Simulation summary

1. CaZnP (C2/m), uniaxially strained by +3% along [010]: GW (G0W0@r2SCAN) theoretical electronic band gap 1.1 eV
2. Cu2AlInSe4 (I-4): PBEsol average volume per atom 23 Å³ per atom
3. BaSrSn2N4 (I-4), uniaxially strained by +0.5% along [110]: PBEsol (remark: without LO-TO splitting) ω_max(Γ) 654 cm⁻¹
4. In4S2Te3Se (P1), +2% equibiaxial strain in (010): SevenNet-0 (machine-learned potential) (remark: without LO-TO splitting) ω_max(Γ) 293 cm⁻¹
5. CdTiN2 (R-3m): MACE-MPA-0 (machine-learned potential) elastic modulus C44 7.83 GPa, isotropic Poisson ratio (VRH) 0.407
6. AgLiCdO2 (C2/m): MGGAC theoretical lowest direct bandgap 0.420 eV
7. W2TiSiC4 (P3m1), +2% biaxial strain in (0001), no Poisson relaxation: r2SCAN electronic DOS in a window of about ±0.2 eV centered on the Fermi energy 0.484 states/eV per atom, E_strained − E_unstrained 14.11 meV per atom, half-trace of the in-plane stress tensor (compression negative) 8.810 GPa
8. Sn2PtS4Se2 (C2/m), -0.5% biaxial strain in the (100) plane: PET-OMat-S+D3(BJ) (machine-learned potential) average volume per atom 22 Å³ per atom
9. LaNi2Al3 (P6/mmm): HSE12s electronic DOS in a window of about ±0.2 eV centered on the Fermi energy 0.488 states/eV per atom
10. Ti2HfRh3 (P4/mmm), same cell size and shape as Ti2NbRh3: HSEsol theoretical electronic band gap 0.0 eV
11. TaIrPdNi (I-4m2): r2SCAN average volume per atom 14 Å³ per atom
12. MgCdHgS3 (Cm): LDA CBM effective mass 0.13 m_0
13. TaRh2Al3 (P4/mmm): HSE06 lowest ω_opt(Γ) (< 0 if imaginary) 103.4 cm⁻¹
14. AlInGaBAs4 (Pm), 1.5 GPa: DD-r2SCANH theoretical lowest direct bandgap 1.092 eV
15. Zn5S2SeTe2 (C2/m): HSE06 average volume per atom 20 Å³ per atom
16. Cu3AgIn (Cm), at 20 GPa: vdW-DF3-opt1 average volume per atom 13 Å³ per atom
17. SrRuTeO6 (P312), 5 GPa: HSE06 maximum site-projected spin moment 1.324 μB
18. SnSi4C5 (I-4m2): r2SCAN average volume per atom 11 Å³ per atom
19. BaCdPt2Ga (I-4m2): r2SCAN+D3(BJ)-ATM theoretical electronic band gap 0.0 eV
20. BaSrPdZn (R3m): PBEsol (remark: without LO-TO splitting) ω_max(Γ) 178 cm⁻¹
21. TiCu2Al3 (P4/mmm): HSE06 average volume per atom 14 Å³ per atom
22. beta-Sn (I41/amd), uniaxially strained by +1.5% along [110]: PET-OMat-S (machine-learned potential) average volume per atom 29 Å³ per atom [lab value: unstrained Sn (I41/amd): volume 27.06 Å³/atom (298 K, diffraction)]
23. PF3 (Ama2), 1 GPa: LDA (remark: without LO-TO splitting) ω_max(Γ) 831 cm⁻¹
24. Ca4MgTe5 (Immm): PBEsol average volume per atom 30 Å³ per atom